NH$_{4}$MoO$_{6}$I (Pna2$_{1}$) / r2SCAN+U / volume: 11.3 Å³/atom; vs measured: volume = 11.24 Å³/atom (296 K, diffraction)
lithium iron gallium oxide (Li$_{3}$Fe$_{2}$GaO$_{6}$) (P$\bar{3}$m1) / r2SCAN+U / net moment: 0.00 μB/atom
Al (I4/mmm) / r2SCAN / reflectance (450 nm): 94 % / reflectance (550 nm): 94 % / reflectance (633 nm): 94 % / reflectance (650 nm): 94 %
TaV$_{4}$Mn$_{5}$ intermetallic (P4/mmm) / r2SCAN / mean Bader charge (Ta): 0.31 e / mean Bader charge (V): 0.59 e / mean Bader charge (Mn): -0.53 e